Formula  Symmetry  Method  Volume [Å³/atom]  experiment
Zn2CdSn3O6  Cm  SevenNet-l3i5+D3(BJ) (machine-learned potential)  17.2  -
Sn7Si  P-43m  DFT-PBEsol  32.8  -
Co2Ni2AsP3  Pmm2  DFT-PBE  12.7  -
InGaPSb  Cm  PET-OMAD-S+D3(BJ) (machine-learned potential)  25.9  -
CoAg  R-3m  PET-OMat-S (machine-learned potential)  14.5  -
CuH2  P4_2/mnm  DFT (LDA)  7.0  -
CdHgS2  Pmn2_1  DFT-r2SCAN  25.8  -
Pd2AsP3  P1  PET-OMat-S (machine-learned potential)  18.0  -
Al4PAs3  Pm  DFT-PBEsol  22.2  -
PtNi2Si3  P-4m2  DFT (LDA)  13.3  -
Zn2CdHg3S3Te3  Cm  DFT-r2SCAN  28.2  -
M-carbon (C)  -  Tersoff (force field)  6.1  C (Fd-3m): volume = 5.67 Å³/atom (303 K, diffraction)
Pd2Pt4Ge3  Amm2  PET-OMat-S (machine-learned potential)  15.8  -
HfSn2S5Se  Cm  r2SCAN+D3(BJ)  23.5  -
α-CV2  -  DFT-PBE  10.9  volume = 10.99 Å³/atom (diffraction)
CoNi3Pd4  R-3m  SevenNet-0 (machine-learned potential)  13.4  -
MgCd2Pb3O6  Imm2  r2SCAN+rVV10  17.6  -
HfSiO4  P2/c  DFT-PBEsol  11.1  HfSiO4 (I41/amd): volume = 10.73 Å³/atom (diffraction)
MgInAlO4  R3m  MACE-MPA-0+D3(BJ) (machine-learned potential)  11.3  -
AlGa4Sb5  Cm  PET-OMat-S (machine-learned potential)  30.1  -
MgCdZn3O5  Cm  MACE-MPA-0 (machine-learned potential)  13.2  -
Nb4CN3  Pm-3m  DFT-PBE  11.0  -
NiFe  Pmma  DFT-PBEsol  10.9  NiFe (P4/mmm): volume = 11.49 Å³/atom (diffraction)
Al3InSb3As  R3m  DFT-PBE  29.9  -